Computed values

hexagonal Mn3Sn / r²SCAN / bulk modulus: 76 GPa; vs observed: bulk modulus = 64.5 GPa (hexagonal kagome, antiferromagnetic, single crystal, 300 K, resonant ultrasound spectroscopy)
Ca2LuSe2S (P-3m1) / r²SCAN / bulk modulus: 67 GPa
Pr4Cu4O11 (P2/m) / r2SCAN+U / bulk modulus: 153 GPa
TiW (Fd-3m) / GGA-PBEsol / bulk modulus: 209 GPa
AgSn2As3 (Cc) / r2SCAN+rVV10 / bulk modulus: 59 GPa
AuSe (P2_1/c) / r2SCAN+D4 / bulk modulus: 41 GPa
Tb2Fe3Al (P6_3/mmc) / r²SCAN / bulk modulus: 85 GPa
Cu2ZnGaTe4 (I-42m) / r2SCAN+rVV10 / bulk modulus: 58 GPa
CaThV2O8 (I-4) / r2SCAN+U / bulk modulus: 129 GPa
Li3Ag5Si4P8 (P1) / r²SCAN / bulk modulus: 76 GPa
AgGa3 (R-3m) / r²SCAN / bulk modulus: 73 GPa
SrMn2OTe2 (Pmmn) / r2SCAN+rVV10 / bulk modulus: 42 GPa
Ti7Pd9Sb9 (P-4n2) / r²SCAN / bulk modulus: 118 GPa
K3Ag2 (C2/c) / r²SCAN / bulk modulus: 11 GPa
Y2O2Te (C2/c) / r²SCAN / bulk modulus: 65 GPa
InSi4P (C2) / r²SCAN / bulk modulus: 70 GPa
LiVSe2 (P6_3/mmc) / r²SCAN / bulk modulus: 51 GPa
YCuZn4 (P-6m2) / GGA-PBEsol / bulk modulus: 101 GPa
ZrGe2 (Cmcm) / r²SCAN / bulk modulus: 117 GPa
Fe4Sb2O(CO2)2F20 (P1) / r2SCAN+U+rVV10 / bulk modulus: 15 GPa
Fe5Co24 (I-43m) / r²SCAN / bulk modulus: 209 GPa
NaCl-type RaO / r²SCAN / bulk modulus: 68 GPa
Au2InAlTe4 (I-4) / r²SCAN / bulk modulus: 52 GPa
1T-LiTiS2 (P-3m1) / r²SCAN / bulk modulus: 60 GPa
B-V2O5 (C2/c) / r2SCAN+rVV10 / bulk modulus: 142 GPa; vs observed: V2O5 (Pmmn): bulk modulus = 50 GPa
Cu3Ga2VO6 (P6_3/mcm) / r2SCAN+U / bulk modulus: 169 GPa
PbSi2O6 (P42/mnm) / r2SCAN+rVV10 / bulk modulus: 248 GPa
Ti2O3 (Immm) / r2SCAN+U / bulk modulus: 186 GPa; vs observed: Ti2O3 (R-3c): bulk modulus = 206 GPa (powder, synchrotron X-ray diffraction in a diamond anvil cell)
RbPO3 (P2_1/c) / r2SCAN+rVV10 / bulk modulus: 33 GPa
LiPt2In2Sn (P6_3/mmc) / r²SCAN / bulk modulus: 110 GPa
PrNiIn4 (Cmcm) / r²SCAN / bulk modulus: 74 GPa
InZr2TaO8 (P-1) / r²SCAN / bulk modulus: 225 GPa